Ac2O2Te in No. 139, (103) surface plane / r2SCAN+rVV10 / ionization energy 3.65 eV
Li5AlSe4 in No. 11 / r2SCAN meta-GGA / energy of formation -1.36 eV/atom
α-MgH2 in No. 136 / r2SCAN meta-GGA / binding energy of a hydrogen-like donor 101.61 meV / orbital radius of a hydrogen-like donor 7.6 Å / static permittivity that screens a point charge 9.2
ZnAl2S4 in No. 1 / r2SCAN meta-GGA / net moment 0.00 μB/atom
ScNi3 in No. 194 / r2SCAN meta-GGA (remark: the magnetic order is undecided) / net moment 0.13 μB/atom
Ni9Cd2B9 in No. 63 / r2SCAN meta-GGA / density 7.72 g/cm³ / energy above competing phases 26 meV/atom / cohesive energy 5.18 eV/atom / states at Fermi level 0.30 per eV per atom
Os2GaB in No. 38 / r2SCAN meta-GGA / volume 12.1 Å³/atom
CeSi in No. 63 / DFT (PBE) / energy of formation -0.65 eV/atom
BePdF4 in C2/c / HSE06 hybrid DFT / calculated least direct gap 3.85 eV
Ca6InAsO2 in No. 225 / r2SCAN meta-GGA / volume 21.6 Å³/atom
CoPt4CuAl2 in No. 123 / r2SCAN meta-GGA / net moment 0.27 μB/atom
Ba3ZrO5 in No. 123 / DFT (PBE) / energy of formation -2.95 eV/atom
TbNiZn in No. 63 / r2SCAN meta-GGA (remark: 4f moments left out) / net moment 0.00 μB/atom
TlPb2O2Br in No. 129 / HSE06+D3 / calculated band gap 1.47 eV
Ag2HfBr6 in No. 148, (01-12) surface plane / r2SCAN+D4 / surface energy 0.16 J/m2
Sr8Mn8O21 in No. 25 / r2SCAN+U / density 5.08 g/cm³ / energy above competing phases 58 meV/atom
Ge3Re4Se6 in No. 44 / r2SCAN+rVV10 / net moment 0.00 μB/atom
Y3Al4C5 in No. 156 / r2SCAN meta-GGA / volume 14.4 Å³/atom
ErNiPb in F-43m / DFT (PBEsol) / volume 21.5 Å³/atom
TlCd2Cl7 in No. 166, (01-18) surface plane / r2SCAN+rVV10 (remark: perhaps lowered by a distortion) / surface energy 0.18 J/m2
Li2CaO2 in P-3m1 / r2SCAN meta-GGA / mean energy of the longitudinal polar phonons 77 meV
RbCu3S2 in No. 12 / r2SCAN meta-GGA / energy of formation -0.57 eV/atom
LaRu in Pm-3m, (210) surface / DFT (PBE) / surface energy 0.37 J/m2
GaP, doped with 10^18.1 cm⁻³ C, grown at 1000 °C with anion share 0.2 and 10^−2 bar of hydrogen, annealed at 500 °C / r2SCAN (remark: in holes, at the solubility limit) / log10 of the doping limit per cm³ 16.14
γ′-Ni3Al in Pm-3m / DFT (PBE) / largest atomic moment 0.28 μB / magnetisation 0.19 T / size of the spin polarisation at Fermi level 63 % / lead of parallel spins over the best other order 7 meV per magnetic atom; vs measured: ordered moment = 0.075 μB (cubic Cu3Au type (L1_2), for Ni, magnetisation), saturation moment per atom = 0.0563 μB (magnetization measurement)
ZrSi2PoO8 in No. 119 / HSE06 hybrid DFT / calculated least direct gap 4.95 eV
Ca2RuH6 in No. 225, (331) surface plane / r2SCAN+rVV10 / surface energy 0.95 J/m2
SmPd2Au3 in C2221 / r2SCAN meta-GGA / energy of formation -0.67 eV/atom
Li2PdCl6 in No. 148, (0001) surface plane / HSE06, with the vacuum from r2SCAN+rVV10 / ionisation energy by HSE06 8.71 eV / electron affinity by HSE06 at the most stable face 5.89 eV
K3RhBr6 in No. 14 / r2SCAN meta-GGA / volume 32.4 Å³/atom
SiC: 4H-SiC with 3 C and 1 O added, and 2 Si removed, structure f20b2d / PBEsol / energy from the start 0.31 eV
ZnGeWO6 in No. 149 / r2SCAN+rVV10 / volume 9.9 Å³/atom